DFT results

1. RuIr2Zn [P-6m2, #187]: GGA-PBE volume 14 Å^3/atom
2. LiPd2Sn [Fm-3m, #225]: r²SCAN volume 16 Å^3/atom; vs expt.: volume = 15.36 Å³/atom (diffraction)
3. LaScSe3 [Cmcm, #63]: r²SCAN volume 25 Å^3/atom
4. LiSrScF6 [P321, #150]: r²SCAN volume 14 Å^3/atom
5. NaZnAlN2 [P2/m, #10]: r2SCANh volume 12 Å^3/atom
6. U4CrSi3 [I4/mcm], no spin: r²SCAN volume 18 Å^3/atom
7. Na2MgSe2 [Ibam, #72]: HSE volume 26 Å^3/atom
8. Li3AgI4 [P-43m]: HSEsol volume 32 Å^3/atom